When 4H-SiC (P63mc) is calculated with r²SCAN, the volume is 10.3 Å³ per atom. When SiC (R3m) is measured, the volume is 10.33 Å³/atom (diffraction). When t-ZrO2 is calculated with rigid-ion Morse (force field) (remark: doubtful: this method may have relaxed the cell to another structure than the given one), the volume is 11.0 Å³ per atom. Measurements on it find a volume of 11.13 Å³/atom (diffraction). When the copper gallium tantalum oxide Cu4GaTaO8 (#119) is calculated with PET-OMat-S (machine-learned potential), the volume is 12.1 Å³ per atom. We ran GGA-PBE on the tantalum niobium carbide Ta3NbC4 (#2) (ordered, space group C2/m, 42% unlike pairs) and found that its computed band gap is 0.00 eV. When RuRh (Pm-3m) is calculated with SevenNet-0 (machine-learned potential), the energy relative to the P2/m structure is 87.37 meV/atom. We ran GGA-PBE on a freestanding sheet of TaW2S5Se and found that its density of states within about 0.2 eV of the Fermi level is 0.360 states/eV per atom. We ran MACE-MPA-0 (machine-learned potential) on the Mn-Fe-Pt compound MnFePt (#42) and found that its elastic Debye temperature is 330.0 K. When the cadmium zinc telluride CdZnTe2 (#115) (-3% equibiaxial strain in (001)) is calculated with GGA-PBE, the volume is 31.9 Å³ per atom. We ran LDA on Al2SbAs (#31) and found that its volume is 25.5 Å³ per atom. When the Fe-Co compound Fe3Co2 (#12) (+1% equibiaxial strain in (010)) is calculated with GGA-PBE, the longest distance from Co to its first shell of neighbours is 2.484 Å and the strain normal to the (010) plane is -1.006 %. When CoNi2Cu (P2/m) (-2.4% biaxial strain in the (010) plane) is calculated with EAM (force field), the volume is 10.9 Å³ per atom. We ran LDA on the yttrium indium nitride Y2InN3 (#164) and found that its bulk modulus is 183 GPa.